DFT results

formula & space group & functional & mean atomic volume [A^3/atom] & observed \\
\hline
monoclinic TlGaSe$_{2}$ & - & r2SCAN & 28.6 & volume 28.00 Å³/atom (diffraction) \\
monoclinic PbCu$_{2}$O$_{2}$ & C2/c & PBE0 & 15.5 & volume 15.08 Å³/atom (diffraction) \\
rocksalt LaS & - & r2SCAN+rVV10, at 300 K with vibrations & 25.5 & volume 24.24 Å³/atom (diffraction) \\
marshite (CuI) & - & RPBE & 29.7 & volume 27.74 Å³/atom (diffraction) \\
weissbergite (TlSbS$_{2}$) & - & rVV10 & 28.0 & volume 26.66 Å³/atom (diffraction) \\
orthorhombic BaHgSe$_{2}$ & Pmc2$_{1}$ & vdW-DF3-opt2 & 30.9 & volume 30.76 Å³/atom (153 K, diffraction) \\
AlB2-type ScB$_{2}$ & - & PET-OMat (a learned potential that was trained on PBE), at its own relaxed structure and not DFT's & 10.1 & volume 10.08 Å³/atom (diffraction) \\
1T-SnSe$_{2}$ & - & HSEsol & 26.4 & volume 25.74 Å³/atom (diffraction) \\
rocksalt KI & - & BLYP & 49.3 & volume 44.09 Å³/atom (diffraction) \\
cubic Tl$_{3}$TaS$_{4}$ & I$\bar{4}$3m & optB86b-vdW & 28.2 & volume 28.20 Å³/atom (diffraction) \\
alamosite (PbSiO$_{3}$) & - & BEEF-vdW & 15.8 & volume 14.79 Å³/atom (diffraction) \\
B3 K1 O9 Zn4 & #13 & AM05 & 12.9 & volume 12.70 Å³/atom (diffraction) \\
tetragonal V$_{5}$Ge$_{3}$ & I4/mcm & MACE-MPA-0 (a learned potential that was trained on PBE), at its own relaxed structure and not DFT's & 13.8 & V5Ge3 (P63/mcm): volume 14.23 Å³/atom (diffraction) \\
K3B6O10Br & R3m & HSE06 & 13.2 & volume 13.12 Å³/atom (296 K, diffraction) \\
triclinic CuWO$_{4}$ & - & BEEF-vdW & 12.1 & volume 11.02 Å³/atom (diffraction) \\
tetragonal Tl$_{4}$PbTe$_{3}$ & I4/mcm & PBE & 34.0 & volume 31.96 Å³/atom (diffraction) \\